Calculations on tetragonal perovskite PbVO3 ((110)-plane biaxial strain: +1.6%) with r²SCAN yield a largest single-site spin moment (m_max) of 1.013 μB, a strain energy Es of 3.030 meV per atom and an average in-plane stress (σxx + σyy)/2 (tensile > 0) of 2.518 GPa.
With PBE+U, we obtain for TiFeO2F2 (space group #15) a largest single-site spin moment (m_max) of 3.750 μB.
With GGA-PBEsol, we obtain for CoMg3O4 (space group #6) a largest single-site spin moment (m_max) of 2.199 μB.
Calculations on Fe2SSe (space group #11) (under uniaxial strain of -2% in the [100] direction) with GGA-PBEsol yield a largest single-site spin moment (m_max) of 2.666 μB.
Calculations on Ca3V2O7 (space group #36) with PBE+U yield a largest single-site spin moment (m_max) of 0.970 μB.
With GGA-PBE, we obtain for V3Re2B (space group #213) a largest single-site spin moment (m_max) of 0.000 μB.
Calculations on Mn4SeTe3 (space group #25) (+5.4% shear deformation between [100] and [001]) with DFT-LDA yield a largest single-site spin moment (m_max) of 3.379 μB.
Calculations on Li2FeF4 (space group #91) with PBE+U yield a largest single-site spin moment (m_max) of 3.780 μB.
Calculations on MnZnS2 (space group #8) (+2% equibiaxial strain in (010), other strain components zero) with HSE yield a largest single-site spin moment (m_max) of 4.386 μB.
With GGA-PBE, we obtain for CoPdZn3 (space group P4/mmm) a largest single-site spin moment (m_max) of 0.000 μB.
Calculations on ZrCrN2 (space group P-6m2) with HSE yield a largest single-site spin moment (m_max) of 2.923 μB.
With GGA-PBEsol, we obtain for MnGa4 (space group #229) a largest single-site spin moment (m_max) of 1.187 μB. When MnGa4 (Im-3m) is measured, the ordered moment is 0.8 μB (for Mn, at 1.5 K, by neutron powder diffraction, on a polycrystal).
With DFT-LDA, we obtain for an isolated sheet of CdNi2Br6 (uniaxial ΔL/L0 = -2% along the in-plane direction orthogonal to a shortest lattice vector) a largest single-site spin moment (m_max) of 1.309 μB, a strain energy Es of 2.075 meV per atom and a 2D uniaxial stress σ (positive in tension) of -0.855 N/m.
With SCAN, we obtain for 1T-Li2MnO2 (under uniaxial strain of +1% in the [0001] direction) a largest single-site spin moment (m_max) of 4.513 μB.
Calculations on CsNiBF6 (space group #74) with r²SCAN yield a largest single-site spin moment (m_max) of 1.770 μB.
Calculations on Li2CoCl4 (space group #65) (under uniaxial strain of +1.5% in the [010] direction) with GGA-PBEsol yield a largest single-site spin moment (m_max) of 2.464 μB, a strain energy Es of -0.869 meV per atom and a uniaxial stress σ (positive in tension) of -0.065 GPa. When unstrained Li2CoCl4 (Cmmm) is measured, the ordered moment is 2.1 μB (for Co, 1.5 K, zero-field neutron powder diffraction).
Calculations on Cs3Gd2Cl6Br3 (space group #167) with PBE+U yield a largest single-site spin moment (m_max) of 6.860 μB.
With PBE+U, we obtain for SrCaV4O8 (space group #44) a largest single-site spin moment (m_max) of 1.900 μB.
Calculations on LiFeF4 (space group #141) with mBJ (remark: not the ground state) yield a largest single-site spin moment (m_max) of 4.295 μB.
With PBE0, we obtain for hexagonal Gd2O3 (space group #164) a largest single-site spin moment (m_max) of 6.844 μB.
Calculations on an isolated sheet of MnNiP2S6 (ε = +2% along the shortest lattice translation, zero transverse strain) with GGA-PBE yield a largest single-site spin moment (m_max) of 4.308 μB, a strain energy Es of 2.498 meV per atom and a 2D uniaxial stress σ (positive in tension) of 1.350 N/m.
Calculations on Bi2AlFeO6 (space group #146) (under uniaxial strain of -1.5% in the [0001] direction) with GGA-PBEsol (remark: not the ground state) yield a largest single-site spin moment (m_max) of 3.949 μB, a strain energy Es of 1.403 meV per atom and a uniaxial stress σ (positive in tension) of -2.394 GPa.
Calculations on LaPrCl6 (space group #174) with HSE yield a largest single-site spin moment (m_max) of 1.905 μB.
With r²SCAN, we obtain for CoZrTa2O8 (space group #3) a largest single-site spin moment (m_max) of 2.710 μB.